Simulation summary

With r2SCAN+rVV10, we obtain for Cs2O (Pnma) (remark: doubtful: it includes the strain energy of another functional's geometry) a relative energy vs. the R-3m polymorph of 41.63 meV atom⁻¹.

With DFT-PBE, we obtain for Sc<sub>2</sub>MnS<sub>4</sub>Cl<sub>2</sub> (I4/mmm, no. 139) an a-axis length of 7.130 angstrom, a c-axis lattice parameter of 10.08 angstrom, a ρ<sub>calc</sub> of 2.229 g/cc, an average nearest-neighbor distance ⟨d<sub>NN</sub>⟩ of 2.392 angstrom, a shortest center-to-vertex distance in the S coordination polyhedron of 2.289 angstrom and a maximum first-shell S–neighbour separation r<sub>max</sub> of 2.532 angstrom.

With DFT-r2SCAN, we obtain for TaWMo2Se8 (P-6m2) (remark: doubtful: it includes the strain energy of another functional's geometry) a formation energy of -0.7 eV per atom.

Calculations on La<sub>2</sub>TiRuO<sub>6</sub> (P4/mmm, no. 123) (at 8 GPa) with DFT (LDA) yield a N(E) within ~0.2 eV of E<sub>F</sub> of 0.287 states/eV per atom.

Measurements on BaZrO3 (Pm-3m) find a volume of 14.73 Å³/atom (diffraction). Calculations on cubic perovskite BaZrO<sub>3</sub> (started as Amm2) with rigid-ion Morse (force field) yield a volume of 15 Å³ per atom.

Calculations on Cs<sub>2</sub>MnS<sub>2</sub> (Ibam, no. 72) with DFT-PBEsol yield a maximum atom-resolved spin moment of 4.325 Bohr magnetons.

With Stillinger-Weber (force field), we obtain for Zn<sub>3</sub>S<sub>2</sub>Se (P3m1, no. 156) a volume of 21 Å³ per atom.

Calculations on WMo3S4Se4 (Pm) (-1% biaxial strain in the (001) plane) with PET-OMAD-S+D3(BJ) (machine-learned potential) yield an E<sub>strain</sub> of 2.947 meV atom⁻¹ and a mean in-plane stress σ<sub>∥</sub> (positive = tensile) of -2.728 GPa.

With DFT (LDA), we obtain for LiPtIn<sub>2</sub> (Fm-3m, no. 225) a N(E) within ~0.2 eV of E<sub>F</sub> of 0.246 states/eV per atom and a mean magnitude of the group velocity on the Fermi surface of 10.88 10⁵ m/s.

With DFT-PBEsol, we obtain for a sheet of GeWTe3 a CBM depth below vacuum of 4.3 eV.

With optB88-vdW, we obtain for GeSSe (P3m1) (on the lattice of SnSSe) a minimum optical phonon frequency ω<sub>min</sub> at the Γ point (imaginary modes negative) of 95.41 cm-1.

As measured, GeSe (gamma, hexagonal layered, P63mc) has a highest zone-centre phonon of 269 cm⁻¹ (Raman spectroscopy). With rSCAN, we obtain for rhombohedral GeSe (R3m) (remark: doubtful: it relaxed to a cell whose proportions differ from the given one's by over 8%; without LO-TO splitting) an ω<sub>max</sub>(Γ) of 190 cm-1.

With DFT-PBEsol, we obtain for Zr3N4 (I-43d) a volume of 16 Å³ per atom.

Calculations on GeSi13 (R3) with PET-OMAD-S (machine-learned potential) yield a G<sub>VRH</sub> of 49.80 GPa, a Young's modulus E in the Hill approximation of 125.3 GPa, an elastic stiffness coefficient c<sub>11</sub> of 160.0 GPa, an elastic stiffness coefficient c<sub>12</sub> of 53.91 GPa, an elastic stiffness coefficient c<sub>13</sub> of 45.09 GPa and an elastic stiffness coefficient c<sub>33</sub> of 169.0 GPa.

Calculations on NaFe<sub>11</sub>O<sub>17</sub> (Cm, no. 8) with DFT-r2SCAN yield a magnetization M of 0.2 Bohr magnetons per atom.

With DFT-r2SCAN, we obtain for Al5B2N7 (R3m) a theoretical energy band gap of 3.6 eV.

Calculations on Si5Sn (R32) with PET-MAD-S 1.6 (machine-learned potential) yield a formation energy of 0.6 eV per atom.

Calculations on ordered NiGe<sub>0.5</sub>Si<sub>0.5</sub> (P2<sub>1</sub>/m, no. 11) (on the lattice of Pt2GeSi) with DFT-PBEsol yield a N(E) within ~0.2 eV of E<sub>F</sub> of 0.403 states/eV per atom.

With DFT-PBE, we obtain for FeCoO2 (P-3m1) (remark: doubtful: it includes the strain energy of another functional's geometry) an energy relative to the P3m1 ordering of 6.324 meV atom⁻¹.

With MACE-MPA-0 (machine-learned potential), we obtain for Sc<sub>3</sub>Al<sub>2</sub>InN<sub>6</sub> (Pmm2, no. 25) a volume of 11 Å³ per atom.

With HSE06@PBE, we obtain for Y<sub>2</sub>AlBN<sub>4</sub> (Pm, no. 6) a theoretical E<sub>g</sub>^dir of 1.656 eV.

Calculations on Li<sub>7</sub>BiO<sub>6</sub> (R3, no. 146) with DFT-PBEsol yield an effective mass of electrons of 0.72 m₀.

With DFT-PBEsol, we obtain for BaLu2Zr (P-6m2) an a-axis length of 3.463 angstrom, a c-axis lattice parameter of 11.64 angstrom, a ρ<sub>calc</sub> of 7.950 g/cc and an average nearest-neighbor distance ⟨d<sub>NN</sub>⟩ of 3.266 angstrom.

With SCAN, we obtain for Sn<sub>6</sub>S<sub>5</sub>Se (Amm2, no. 38) a theoretical E<sub>g</sub>^dir of 0.343 eV.

With DFT-PBEsol, we obtain for hcp Zn (P6<sub>3</sub>/mmc, no. 194) (+2.25% biaxial strain in the (11-20) plane) a minimum optical phonon frequency ω<sub>min</sub> at the Γ point (imaginary modes negative) of 65.79 cm-1.

Calculations on FePd<sub>2</sub> (P-3m1, no. 164) with PET-OMat-S (machine-learned potential) yield a volume of 14 Å³ per atom.

With revTPSS, we obtain for Zr<sub>3</sub>Mo<sub>2</sub>Si<sub>3</sub> (P6<sub>3</sub>/mcm, no. 193) a volume of 17 Å³ per atom.

Calculations on Ge<sub>2</sub>Y<sub>2</sub>O<sub>5</sub> (P-3m1, no. 164) with DFT (LDA) yield a harmonic mean of the directional hole effective masses of 1.559 m₀.

Calculations on CaCo<sub>2</sub>O<sub>4</sub> (Cmcm, no. 63) (-2.25% biaxial strain in the (001) plane) with DFT-PBE yield a theoretical energy band gap of 0.2 eV.

Calculations on Li<sub>2</sub>HfMoO<sub>6</sub> (R3, no. 146) with HSE06@PBE yield a theoretical energy band gap of 4.4 eV.

With LAK, we obtain for CoNiGeSi (Pm, no. 6) (+2% biaxial strain in the (001) plane, other dimensions held) a N(E) within ~0.4 eV of E<sub>F</sub> of 0.319 states/eV per atom.

Calculations on In2AlSb3 (I-4m2) with DFT (LDA) (remark: doubtful: the gap is so narrow that the bands may be inverted) yield an effective mass of electrons of 0.02 m₀.